Computed values

HfTiO4 [P-421m], (001) surface, 18.5 Å film; GGA-PBE (remark: doubtful: it includes the strain energy of another functional's geometry); specific surface energy 1.82 J/m2
MgPbO3 [R3c]; HSE06 hybrid DFT; calculated minimum direct band gap 2.070 eV
4H-SnS2 [P63mc], sheet, 1 layer; r2SCAN+D3(BJ); EA 5.18 eV [experimental value: SnS2 (P-3m1): electron affinity = 4.2 eV]
M-yttrium orthotantalate(0 1 0) surface, 16.6 Å thin film; BLYP; EA 3.20 eV
Au2O3 [Fdd2], (010) surface, 9.7 Å film; PET-OMAD-S (machine-learned potential); specific surface energy 1.39 J/m2
1T-vanadium(IV) telluride [P-3m1]; PBE+D3(BJ); atomic volume 23.3 Å^3/atom [experimental value: VTe2 (C2/m): volume = 24.47 Å³/atom (diffraction)]
Ti2BiLiO6 [R3]; GGA-PBEsol; ΔH_f -2.52 eV/atom
In, (001) film, about 7 Å thick, with Ni for the outermost In; DFT-LDA; DOS near E_F (about ±0.2 eV) 1.188 states/eV per atom; largest local magnetic moment (spin contribution) 0.000 Bohr magnetons
zircon-type lanthanum orthovanadate(1 1 0) surface, 7.9 Å thin film; r2SCAN meta-GGA; average nearest-neighbor distance ⟨d_NN⟩ 1.836 Å; film thickness measured between the outermost atomic centers 7.147 Å; minimum nearest-neighbour distance 1.695 Å
ordered RuGe0.75Si0.25 [R3], neutral Ge-on-Si antisite (Ge_Si), 32-atom supercell, referenced to the pure elements; WC (remark: doubtful: it includes the strain energy of another functional's geometry); E_form 0.67 eV
HfSiC2 [P3m1], neutral Si vacancy (V_Si) (site 2 of 3), 36-atom host supercell; GGA-PBE; net spin magnetic moment per cell 0.012 Bohr magnetons; largest local magnetic moment (spin contribution) 0.001 Bohr magnetons
Zn2SiGeN4 [Pc]; GLLB-SC; effective mass of electrons 0.28 mₑ